Simulation summary

[DFT (r2SCAN)] GeIrLi2O6 [P222_1, orthorhombic]: energy of formation = -1.5 eV per atom
[r2SCAN+rVV10] STl2 [P-3m1, trigonal]: energy of formation = -0.4 eV per atom [measured: STl2 (anti-CdI2 type): formation enthalpy -97 kJ/mol]
[DFT (r2SCAN)] Ba2HfO6Pt [Fm-3m, cubic]: energy of formation = -2.7 eV per atom
[r2SCAN+rVV10] Cr2S5Y2 [P2_1/c, monoclinic]: energy of formation = -1.7 eV per atom
[DFT (r2SCAN)] Li2CaCrC2H2 [Cmcm, orthorhombic]: energy of formation = -0.1 eV per atom
[DFT (PBEsol)] AlMn2Nb2 [C2/m, monoclinic]: energy of formation = -0.2 eV per atom
[DFT (r2SCAN)] CsCl-type AuSc: energy of formation = -0.9 eV per atom [measured: formation enthalpy -152 kJ/mol]
[r2SCAN+rVV10] In2Se5Te [P1, triclinic]: energy of formation = -0.4 eV per atom
[DFT (r2SCAN)] Cu2Mn3Te4 [Pbcn]: energy of formation = -0.3 eV per atom
[r2SCAN+rVV10] Ca6Mg3N2Sb2Si [P-3m1, trigonal]: energy of formation = -0.8 eV per atom
[DFT (r2SCAN)] N4Ta2V [I-4m2, tetragonal]: energy of formation = -1.2 eV per atom
[r2SCAN+rVV10] IrO5P2 [C2/c, monoclinic]: energy of formation = -1.8 eV per atom
[r2SCAN+rVV10] K2NbO6Os [Fm-3m, cubic]: energy of formation = -2.2 eV per atom
[DFT (r2SCAN)] Ba2Ir2S5 [P2_1/m, monoclinic]: energy of formation = -1.2 eV per atom
[DFT (r2SCAN)] K3Ta2TcO8F [Cmmm]: energy of formation = -2.6 eV per atom
[DFT (r2SCAN)] CoNi [R-3m, rhombohedral]: energy of formation = 0.0 eV per atom